Calculated properties

At the PBEsol level, cadmium carbodiimide (CdCN2) in No. 166 shows a theoretical energy gap of 2.3 eV.
At the SCAN+rVV10 level, Tl2H2I3Br in No. 42 ((001) in-plane biaxial strain of -1%) shows a theoretical energy gap of 1.9 eV.
According to PBEsol+D3(BJ), In2GaAlN4 in P-42m has a theoretical energy gap of 0.8 eV.
According to TASK, beryllium monoxide (BeO) in No. 87 ((001) in-plane biaxial strain of +3%) has a theoretical energy gap of 8.7 eV. As measured, unstrained BeO (P63mc) has a band gap of 10.6 eV.
According to GW (G₀W₀@r2SCAN), lithium selenoindate (LiInSe2) in No. 122 (at the lattice parameters of LiGaSe2) has a theoretical energy gap of 3.2 eV. Measurements on unstrained LiInSe2 (Pna21) find a band gap of 2.83 eV (298 K).
At the LDA level, Ni2PdIrSi2 in No. 99 shows a theoretical energy gap of 0.0 eV.
At the GW (G₀W₀@HSE06) level, Bi4MgO8 in No. 2 ((001) in-plane biaxial strain of -1%) shows a theoretical energy gap of 2.6 eV.
According to SCC-DFTB (tight binding), 2H-metallic silver (+6.75% shear, axes [0001] and [11-20]) has a theoretical energy gap of 0.0 eV. Experiment gives unstrained Ag (Fm-3m) a band gap of 0 eV (a metal, no gap).